{"formula": "(110) TiSnS₄ surface", "sg": "Imma, No. 74", "case": "12.5 Å thick layer", "xc": "DFT-LDA", "electron affinity (EA) [eV]": 5.8}
{"formula": "TiO₂", "sg": "P3₁21, No. 152", "experiment": "TiO2 (P42/mnm): volume 10.38 Å³/atom (diffraction)", "xc": "PET-OMAD-S (machine-learned potential)", "V/N [Å³/atom]": 20}
{"formula": "TaSi₃C₂Ge₂", "sg": "Cm, No. 8", "case": "substitutional Al impurity at the Si site (site 1 of 3), 1 out of 9", "xc": "MACE-MPA-0 (machine-learned potential)", "ΔE_sub [eV]": 0.0}
{"formula": "(101̄0) ReRu surface", "sg": "P3̄m1, No. 164", "case": "4.8 Å thick layer", "xc": "GGA-PBE", "average distance from each atom to its closest neighbor [Å]": 2.618, "slab thickness between the outermost nuclei [Å]": 2.911, "shortest nearest-neighbor distance [Å]": 2.599}
{"formula": "zinc-blende GaP", "case": "neutral P-on-Ga antisite, in the phosphorus-rich limit, using a cell of 32 atoms", "xc": "GGA-PBEsol", "E_form [eV]": 1.9}
{"formula": "SnGeSSe", "sg": "Pm, No. 6", "case": "neutral S monovacancy (next to 3 Ge), supercell of 32 atoms", "xc": "HSE06@PBE", "calculated largest eigenvalue gap in the neighborhood of the Fermi level [eV]": 0.352, "calculated occupied-unoccupied gap [eV]": 0.352}
{"formula": "Al₂O₃", "sg": "R3̄, No. 148", "experiment": "Al2O3 (α, R-3c): band gap 8.7 eV (single crystal)", "xc": "GGA-PBEsol", "calculated largest eigenvalue gap in the neighborhood of the Fermi level [eV]": 5.567, "calculated occupied-unoccupied gap [eV]": 5.567}
{"formula": "perovskite NaSbO3", "sg": "Pnma", "case": "(100) surface, 8.2 Å film", "xc": "GGA-PBEsol", "ionization potential [eV]": 6.3}